* NbPdAg (I4mm, tetragonal), in the ZrPdAg lattice: rSCAN mean Fermi speed 1.694 10⁵ m/s
* Co₆In₅Al (Cmmm, orthorhombic): PBEsol (remark: without LO-TO splitting) highest-frequency Γ mode without LO–TO splitting 287 1/cm
* K₂NaGeOF₅ (I4mm, tetragonal): HSE06 ΔEf -2.64 eV/atom
* Ca₂MgNi₄Al₃ (P4̄m2, tetragonal): PBEsol N(E) within ~0.2 eV of EF 0.581 states/eV per atom
* Fe₅Pt₂PdNi₂ (P4/mmm, tetragonal), biaxial ε∥ = +2.4%, (100) plane: PBEsol magnetization M 1.62 Bohr magnetons per atom
* YRu₂Zn₃ (P6/mmm, hexagonal): PBEsol incompressibility 141 GPa
* LaLuCu₂O₆ (R32, rhombohedral), at 4 GPa: HSE06 calculated energy gap 0.00 eV
* TiV₃C₃ (R3m, rhombohedral), biaxial ε∥ = -3%, (0001) plane: GAM N(E) within ~0.2 eV of EF 0.563 states/eV per atom, total energy per atom referenced to zero strain 23.49 meV/atom, average of the two in-plane principal stresses (tension taken as positive) -12.98 GPa
* RbPtO₆I (P312, trigonal), in the KPtO₆I lattice: PBEsol average nearest-neighbour interatomic distance 2.022 Å, Rb-site bond length averaged over the 6 nearest neighbours 2.722 Å
* C6H6N2O2Te (P-1), at 2 GPa: PET-OMat-S+D3(BJ) (machine-learned potential) volume 9.9 Å³/atom
* Ag6InSn (P-6m2): PBEsol reflectivity at 589 nm 76.52 %, index of refraction at 589 nm 1.445, optical extinction coefficient at a wavelength of 589 nm 4.317, optical extinction coefficient at a wavelength of 193 nm 1.493
* NaNi₂AlSe₄ (I4̄2m, tetragonal): vdW-DF ΔEf -0.52 eV/atom
* PbMgZnSe₃ (P3m1, trigonal): PET-OMat-S (machine-learned potential) ΔEf -0.74 eV/atom
* TiAg (Pm3̄m, cubic): WC calculated energy gap 0.00 eV
* Ni2In-type strontium fluoride: LDA calculated energy gap 6.29 eV
* TiTaRuCo₃ (R3m, rhombohedral): MACE-MPA-0 (machine-learned potential) ΔEf -0.25 eV/atom
* ZrRhGa (P6̄m2, hexagonal): PBEsol+DMFT max. long-lived d moment (PM state) 0.034 μB, largest instantaneous d-shell magnetic moment 1.221 μB, quasiparticle mass renormalization 1.031
* Hf₂NbS₃Te₃ (P3m1, trigonal): rev-vdW-DF2 ΔEf -1.07 eV/atom
* HfSn₄Se₁₀ (P3̄m1, trigonal), biaxial ε∥ = +1.5%, (0001) plane: SevenNet-l3i5+D3(BJ) (machine-learned potential) volume 26.3 Å³/atom
* Ba2Mg4InSn3 (P-4m2): PBEsol N(E) within ~0.2 eV of EF 0.333 states/eV per atom
* C₂₂H₁₈O₂ (P1̄, triclinic), at 4 GPa: r²SCAN+D3(BJ) (remark: doubtful: the cell isn't fully relaxed) calculated energy gap 2.09 eV
* HfTiVTe₆ (P3m1, trigonal): rev-vdW-DF2 magnetization M 0.13 Bohr magnetons per atom
* SnGe3Se4 (Pmmm): MS2 (remark: doubtful: it includes the strain energy of another functional's geometry) ΔEf -0.20 eV/atom
* pyrite platinum pernitride, biaxial ε∥ = -1.5%, (111) plane: PBEsol direction-averaged hole mass mh (harmonic mean) 0.281 m_e, total energy per atom referenced to zero strain 7.199 meV/atom, average of the two in-plane principal stresses (tension taken as positive) -8.496 GPa
* NiCo (Pm3̄m, cubic): LDA (VWN) N(E) within ~0.2 eV of EF 1.813 states/eV per atom, mean Fermi speed 2.006 10⁵ m/s, spin polarisation of the electronic states near the Fermi level -82.69 %, maximum spin magnetic moment on a single atom 1.638 μB; vs lab value: NiCo (alloy, Fm-3m): ordered moment 1.8 μB (for Co, neutron diffuse scattering)
* C₆H₁₆Cu₂N₂O₁₂ (P1̄, triclinic), at 1 GPa: r²SCAN+D3(BJ) softest optical mode frequency at q = 0 (negative if unstable) 64.44 1/cm
* VRuGa (P6₃/mmc, hexagonal), in the VNiGa lattice: r²SCAN average nearest-neighbour interatomic distance 2.436 Å, Ru-site bond length averaged over the 11 nearest neighbours 2.585 Å
* Mg5FeNi2O8 (P4/mmm): HSE06 (remark: not the ground state) magnetization M 0.50 Bohr magnetons per atom
* Ga₂Al₃PAs₄ (Imm2, orthorhombic): WC volume 22.8 Å³/atom
* L10 iron palladium: EAM (force field) volume 13.4 Å³/atom
* Sn₂GeTeSe₃ (P1, triclinic): PBEsol volume 26.2 Å³/atom
* BaAuGa₂ (Cmcm, orthorhombic), in the BaCuGa₂ lattice: r²SCAN N(E) within ~0.2 eV of EF 0.383 states/eV per atom, shear modulus (VRH average) 25.86 GPa, Young's modulus E in the Hill approximation 69.62 GPa, Poisson's ratio (Voigt–Reuss–Hill average) 0.346, aggregate compressional wave velocity VP 3.572 km/s, speed of sound (shear waves, polycrystal) 1.732 km/s